DFT results

Cd3STe2 [No. 157] by r2SCAN meta-GGA => enthalpy of formation -0.6 eV per atom
MgZn3O4 [No. 156], Ag substitutional on Zn (AgZn) (site 4 of 6), 16.7% Ag by r2SCAN meta-GGA => lattice parameter a 3.258 Å, c-axis lattice parameter 21.37 Å, mean dopant–neighbour distance over the 4 closest atoms 2.189 Å, per-atom volume change ΔV/V_0 3.502 %
CdI2-type HfSe2, 2D form, 2 layers by HSE06 hybrid DFT => calculated band gap 1.1 eV; vs measured: bulk HfSe2 (P-3m1): band gap = 1.31 eV (20 K, transmittance and thermoreflectance)
anticotunnite Na2S by HSE06@PBE => calculated minimum vertical band gap 3.244 eV
Cd3HgTe4 [No. 8], (0 1 0)-oriented surface, 6.9 Å film by DFT-LDA => valence band maximum below the vacuum level 5.5 eV
In3AlPAs3 [P3m1], Cd substituting for In (site 3 of 3), 1 in 12 by WC (remark: doubtful: it includes the strain energy of another functional's geometry) => substitution energy E_sub 0.7 eV
ZrSnS4 [No. 10], P substitutional on S (PS) (next to 1 Sn and 2 Zr), 1 in 16 by DFT-LDA (remark: doubtful: it includes the strain energy of another functional's geometry) => substitution energy E_sub 1.6 eV
SnSi3C4 [No. 156], neutral Sn-site vacancy (VSn), under -1.5% of biaxial strain in the (0001) plane (on the ordered crystal's own axes), 32-atom cell by PBE+D3(BJ) (remark: doubtful: the moment doesn't fit the electron count, so bands are partly filled on this k-mesh) => calculated widest DOS gap near the Fermi level E_F 0.382 eV, calculated electronic gap between occupied and empty levels 0.000 eV